DFT results

Compound  Symmetry  Method  Result  observed
cubic InP  F-43m, No. 216  r2SCAN+rVV10, harmonic  min. optical phonon freq. at Γ (DFT-r2SCAN, neg. if imag.) 300 cm⁻¹; r2SCAN wavenumber of the highest optical mode at Γ excluding the non-analytical term 300 cm⁻¹; lowest wavenumber of the cell-doubling phonons calculated with r2SCAN (negative if imaginary) 53 cm⁻¹; r²SCAN minimum phonon frequency (negative if imaginary, otherwise set to 0) 0 cm⁻¹; r²SCAN maximum phonon frequency ω_max 346 cm⁻¹; first moment of the normalized r2SCAN phonon density of states 208 cm⁻¹  highest zone-centre phonon = 304 cm⁻¹ (at room temperature, by Raman scattering, on a single crystal)
AlAuS2  I-42d, No. 122  r2SCAN, harmonic  min. optical phonon freq. at Γ (DFT-r2SCAN, neg. if imag.) -51 cm⁻¹; r2SCAN wavenumber of the highest optical mode at Γ excluding the non-analytical term 445 cm⁻¹; lowest wavenumber of the cell-doubling phonons calculated with r2SCAN (negative if imaginary) -23 cm⁻¹; r²SCAN minimum phonon frequency (negative if imaginary, otherwise set to 0) -51 cm⁻¹; r²SCAN maximum phonon frequency ω_max 489 cm⁻¹  -